DFT (LDA) gives the (001) facet of HfPdAu₂ (No. 59) (5.0 Å thick) a calculated energy gap of 0.00 eV.
DFT-HSE06 predicts that Zr2NiS4 (Cm) has a calculated energy gap of 0.80 eV.
HSE12+SOC predicts that the (010) facet of La₃Al₃Si (No. 44) (11.0 Å thick) has a calculated energy gap of 0.00 eV.
mBEEF gives Zr₂GaC (No. 166) a calculated energy gap of 0.00 eV.
DFT-HSE06 predicts that the (101̄0) facet of Hf₆PtP₂ (No. 189) (19.0 Å thick) has a calculated energy gap of 0.00 eV.
r2SCAN+rVV10 predicts that MnPt₂O₆ (No. 162) has a calculated energy gap of 1.27 eV.
HSEsol predicts that an ultrathin sheet of Mg₂BrI₃ (No. 6) (layer count 3) has a calculated energy gap of 4.51 eV.
DFT-PBEsol predicts that TiBi₄ (No. 15) (remark: doubtful: it relaxed to a cell whose proportions differ from the given one's by over 8%) has a calculated energy gap of 0.00 eV.
DFT-HSE06 gives the (101) facet of Zr₄CoGa (No. 124) (4.1 Å thick) a calculated energy gap of 0.00 eV.
DFT-HSE06 gives the (101̄0) facet of YNi₄GaAl₂ (No. 166) (4.6 Å thick) a calculated energy gap of 0.00 eV.
When bulk YNbO4 (monoclinic fergusonite, C2/c) is measured, the band gap is 4.56 eV (powder, 300 K, diffuse reflectance). BEEF-vdW predicts that the (010) facet of YNbO₄ (No. 13) (10.8 Å thick) has a calculated energy gap of 3.32 eV.
HISS gives the (0001) facet of Pd₃In (No. 194) (11.3 Å thick) a calculated energy gap of 0.00 eV.
DFT-HSE06 gives the (110) facet of Ti₃Fe₂Pd (No. 123) (6.1 Å thick) a calculated energy gap of 0.00 eV.
DFT-r2SCAN predicts that Zn₃Al₅ (No. 166) has a calculated energy gap of 0.00 eV.
rVV10 gives Ta₂CrSe₆ (No. 12) a calculated energy gap of 0.00 eV.
DFT-r2SCAN gives Na₂Li₂CaBi₂ (No. 166) a calculated energy gap of 0.96 eV.